LDA run on HgPb3STe3 (space group Pmm2) finished: Voigt–Reuss–Hill shear modulus = 21.98 GPa, E_Hill = 55.86 GPa
PET-OMat-S (machine-learned potential) run on monoclinic CoPt2NiSi4 (space group Pm) finished: Voigt–Reuss–Hill shear modulus = 77.41 GPa, E_Hill = 202.7 GPa
PET-MAD-S 1.6+D3(BJ) (machine-learned potential) run on monoclinic Sc5InN6 (space group C2/m) finished: Voigt–Reuss–Hill shear modulus = 151.2 GPa, E_Hill = 361.8 GPa
PET-OMat-S+D3(BJ) (machine-learned potential) run on tetragonal Cs2PbSnCl6 (space group P4/m) finished: Voigt–Reuss–Hill shear modulus = 8.72 GPa, E_Hill = 23.21 GPa, elastic stiffness c11 = 28.53 GPa, elastic stiffness c12 = 18.33 GPa, elastic stiffness c13 = 15.81 GPa, elastic stiffness c33 = 54.19 GPa
PBEsol run on HfO2 (space group P42/nmc) finished: Voigt–Reuss–Hill shear modulus = 77.93 GPa, E_Hill = 207.8 GPa, total-energy difference E − E_Pca21 = 25.02 meV atom⁻¹, Poisson's ratio (Hill) = 0.333; vs lab value: HfO2 (P21/c): shear modulus = 109.2 GPa (powder, sonic resonance at room temperature); HfO2 (monoclinic, P21/c): Young's modulus = 246 GPa (ceramic, 298 K); HfO2 (phase not stated): Poisson's ratio = 0.2
PET-OMat-S (machine-learned potential) run on trigonal NbSi3C4 (space group P3m1) finished: Voigt–Reuss–Hill shear modulus = 103.9 GPa, E_Hill = 264.7 GPa, elastic stiffness c11 = 388.1 GPa, elastic stiffness c12 = 109.5 GPa, elastic stiffness c13 = 78.76 GPa, elastic stiffness c33 = 446.2 GPa
PET-OMAD-S (machine-learned potential) run on orthorhombic TaTi7Si8 (space group Pmmm) finished: Voigt–Reuss–Hill shear modulus = 50.54 GPa, E_Hill = 135.0 GPa, Poisson's ratio (Hill) = 0.335, aggregate compressional wave velocity VP = 6.167 km/s, S-wave velocity of the polycrystalline material = 3.070 km/s, elastic Debye temperature θD = 422.2 K
PBE run on orthorhombic TaNbBi2 (space group Imm2) (remark: doubtful) finished: Voigt–Reuss–Hill shear modulus = 27.98 GPa, E_Hill = 77.27 GPa, Poisson's ratio (Hill) = 0.381, aggregate compressional wave velocity VP = 3.428 km/s, S-wave velocity of the polycrystalline material = 1.505 km/s, elastic Debye temperature θD = 177.2 K
MACE-MPA-0 (machine-learned potential) run on trigonal InNbC2 (space group P3m1), ordered, space group P3m1, 38% unlike pairs finished: Voigt–Reuss–Hill shear modulus = 38.48 GPa, E_Hill = 104.6 GPa, max. Γ phonon freq. (computed cell) = 591.9 cm-1, relative energy vs. P63mc ordering = 22.39 meV atom⁻¹
SevenNet-l3i5 (machine-learned potential) run on hexagonal SnGe (space group P63mc) finished: Voigt–Reuss–Hill shear modulus = 16.59 GPa, E_Hill = 45.27 GPa, elastic stiffness c11 = 74.71 GPa, elastic stiffness c12 = 42.44 GPa, elastic stiffness c13 = 45.45 GPa, elastic stiffness c33 = 88.79 GPa
PBE run on cubic gallium(III) nitride finished: Voigt–Reuss–Hill shear modulus = 101.7 GPa, E_Hill = 255.0 GPa, elastic stiffness c11 = 253.4 GPa, elastic stiffness c12 = 131.9 GPa, elastic stiffness c44 = 143.7 GPa; vs lab value: C11 = 285 GPa (4.7 K, picosecond acoustics); GaN (F-43m): Young's modulus = 293 GPa (film, Berkovich nanoindentation), C12 = 149 GPa (film, 515 nm, 295 K, surface Brillouin scattering), C44 = 157.7 GPa (film, 515 nm, 295 K, surface Brillouin scattering); GaN (P63mc): shear modulus = 118 GPa
SevenNet-l3i5 (machine-learned potential) run on orthorhombic HfRuSi2 (space group Pmma) finished: Voigt–Reuss–Hill shear modulus = 56.08 GPa, E_Hill = 149.3 GPa, Poisson's ratio (Hill) = 0.331, aggregate compressional wave velocity VP = 5.023 km/s, S-wave velocity of the polycrystalline material = 2.524 km/s, elastic Debye temperature θD = 335.6 K
PET-OMat-S (machine-learned potential) run on trigonal ScInN2 (space group P3m1) finished: Voigt–Reuss–Hill shear modulus = 50.54 GPa, E_Hill = 134.0 GPa, elastic stiffness c11 = 212.3 GPa, elastic stiffness c12 = 105.3 GPa, elastic stiffness c13 = 90.85 GPa, elastic stiffness c33 = 166.9 GPa
PET-OMat-S (machine-learned potential) run on cubic Rb (elemental rubidium) (space group Im-3m) finished: Voigt–Reuss–Hill shear modulus = 0.55 GPa, E_Hill = 1.58 GPa, elastic stiffness c11 = 4.23 GPa, elastic stiffness c12 = 3.82 GPa, elastic stiffness c44 = 1.05 GPa, Poisson's ratio (Hill) = 0.433; vs lab value: shear modulus = 0.91 GPa (bcc, 298 K), Young's modulus = 2.35 GPa (bcc), C11 = 2.89 GPa (single crystal, 298 K), C12 = 2.5 GPa (bcc, 298 K), C44 = 1.71 GPa (cubic, single crystal, 170 K), Poisson's ratio = 0.3 (bcc)
MACE-MPA-0+D3(BJ) (machine-learned potential) run on monoclinic AgGaCl4 (silver tetrachlorogallate) (space group C2/m) finished: Voigt–Reuss–Hill shear modulus = 8.15 GPa, E_Hill = 21.31 GPa, Poisson's ratio (Hill) = 0.308
PET-OMat-S (machine-learned potential) run on trigonal Al2AsBi (space group P3m1), constrained to the Al2AsSb lattice finished: Voigt–Reuss–Hill shear modulus = 26.38 GPa, E_Hill = 69.46 GPa, elastic stiffness c11 = 98.08 GPa, elastic stiffness c12 = 47.67 GPa, elastic stiffness c13 = 39.86 GPa, elastic stiffness c33 = 118.1 GPa
LDA run on tetragonal ZrSiTe (zirconium silicon telluride) (space group P4/nmm) finished: Voigt–Reuss–Hill shear modulus = 49.51 GPa, E_Hill = 118.2 GPa, elastic stiffness c11 = 206.8 GPa, elastic stiffness c12 = 51.41 GPa, elastic stiffness c13 = 52.06 GPa, elastic stiffness c33 = 44.20 GPa
PET-OMat-S (machine-learned potential) run on rhombohedral Mg2ZrSnS6 (space group R3) finished: Voigt–Reuss–Hill shear modulus = 25.89 GPa, E_Hill = 68.86 GPa, elastic stiffness c11 = 108.9 GPa, elastic stiffness c12 = 58.64 GPa, elastic stiffness c13 = 44.02 GPa, elastic stiffness c33 = 98.92 GPa
r²SCAN run on orthorhombic RuAsSb (space group Pmn21) finished: Voigt–Reuss–Hill shear modulus = 100.0 GPa, E_Hill = 243.4 GPa, Poisson's ratio (Hill) = 0.216, aggregate compressional wave velocity VP = 5.666 km/s, S-wave velocity of the polycrystalline material = 3.409 km/s
PBE run on wurtzite cadmium(II) oxide (remark: doubtful) finished: Voigt–Reuss–Hill shear modulus = 17.99 GPa, E_Hill = 50.64 GPa, elastic stiffness c11 = 121.9 GPa, elastic stiffness c12 = 86.24 GPa, elastic stiffness c13 = 76.51 GPa, elastic stiffness c33 = 103.0 GPa
SevenNet-0 (machine-learned potential) run on rhombohedral ZnHgSeTe (space group R3m) finished: Voigt–Reuss–Hill shear modulus = 11.79 GPa, E_Hill = 32.19 GPa, elastic stiffness c11 = 53.76 GPa, elastic stiffness c12 = 29.66 GPa, elastic stiffness c13 = 31.09 GPa, elastic stiffness c33 = 72.56 GPa
PET-MAD-S 1.6 (machine-learned potential) run on trigonal TiSiC2 (space group P3m1) finished: Voigt–Reuss–Hill shear modulus = 96.82 GPa, E_Hill = 247.8 GPa, elastic stiffness c11 = 353.7 GPa, elastic stiffness c12 = 127.6 GPa, elastic stiffness c13 = 127.1 GPa, elastic stiffness c33 = 243.1 GPa
PET-OMat-S (machine-learned potential) run on orthorhombic Mg3SeTe2 (space group Immm) finished: Voigt–Reuss–Hill shear modulus = 33.42 GPa, E_Hill = 81.84 GPa, Poisson's ratio (Hill) = 0.225, aggregate compressional wave velocity VP = 4.545 km/s, S-wave velocity of the polycrystalline material = 2.709 km/s, elastic Debye temperature θD = 306.4 K
PET-MAD-S 1.6 (machine-learned potential) run on rhombohedral Mg3Pb5S7Se (space group R3m) finished: Voigt–Reuss–Hill shear modulus = 32.83 GPa, E_Hill = 83.51 GPa, elastic stiffness c11 = 92.85 GPa, elastic stiffness c12 = 39.31 GPa, elastic stiffness c13 = 44.27 GPa, elastic stiffness c33 = 110.4 GPa
PBE+D3(BJ) run on Sb2Te3 (space group R-3m) finished: Voigt–Reuss–Hill shear modulus = 25.19 GPa, E_Hill = 62.55 GPa, elastic stiffness c11 = 80.61 GPa, elastic stiffness c12 = 20.55 GPa, elastic stiffness c13 = 28.18 GPa, elastic stiffness c33 = 52.65 GPa; vs lab value: shear modulus = 18 GPa (polycrystal, 300 K, resonant ultrasound), Young's modulus = 45 GPa (polycrystal, 300 K, resonant ultrasound)
PET-OMat-S (machine-learned potential) run on rhombohedral Hf2Ta3N5 (space group R-3m) finished: Voigt–Reuss–Hill shear modulus = 85.43 GPa, E_Hill = 233.1 GPa, elastic stiffness c11 = 399.2 GPa, elastic stiffness c12 = 206.8 GPa, elastic stiffness c13 = 257.5 GPa, elastic stiffness c33 = 338.4 GPa
LDA run on cubic RuGe (space group Pm-3m) finished: Voigt–Reuss–Hill shear modulus = 86.04 GPa, E_Hill = 231.6 GPa, elastic stiffness c11 = 456.6 GPa, elastic stiffness c12 = 147.4 GPa, elastic stiffness c44 = 56.86 GPa, Poisson's ratio (Hill) = 0.346
r2SCAN+rVV10 run on orthorhombic SiGe (space group Imm2) finished: Voigt–Reuss–Hill shear modulus = 63.12 GPa, E_Hill = 152.3 GPa, Poisson's ratio (Hill) = 0.207, empirically predicted hardness HV = 9.531 GPa, aggregate compressional wave velocity VP = 6.577 km/s
GFN1-xTB (tight binding) run on trigonal Ga6P3As2Sb (space group P3m1) finished: Voigt–Reuss–Hill shear modulus = 28.91 GPa, E_Hill = 75.20 GPa, elastic stiffness c11 = 102.4 GPa, elastic stiffness c12 = 50.33 GPa, elastic stiffness c13 = 31.84 GPa, elastic stiffness c33 = 133.2 GPa
SevenNet-l3i5 (machine-learned potential) run on In2GeSiO7 (space group Cm) finished: Voigt–Reuss–Hill shear modulus = 50.49 GPa, E_Hill = 134.4 GPa, Poisson's ratio (Hill) = 0.331, aggregate compressional wave velocity VP = 6.213 km/s, S-wave velocity of the polycrystalline material = 3.124 km/s, elastic Debye temperature θD = 444.6 K
PET-OMat-S+D3(BJ) (machine-learned potential) run on trigonal Ga4TeSe2S (space group P3m1) finished: Voigt–Reuss–Hill shear modulus = 17.81 GPa, E_Hill = 42.85 GPa, elastic stiffness c11 = 86.63 GPa, elastic stiffness c12 = 23.40 GPa, elastic stiffness c13 = 8.60 GPa, elastic stiffness c33 = 19.77 GPa
SevenNet-0 (machine-learned potential) run on alpha-wolfram finished: Voigt–Reuss–Hill shear modulus = 31.35 GPa, E_Hill = 90.88 GPa, elastic stiffness c11 = 366.9 GPa, elastic stiffness c12 = 267.1 GPa, elastic stiffness c44 = 22.75 GPa; vs lab value: shear modulus = 160 GPa (298 K, annealed), Young's modulus = 411 GPa (fiber), C11 = 501 GPa (cubic, single crystal, 293 K), C12 = 198 GPa (bcc), C44 = 160.8 GPa (bcc, 298 K)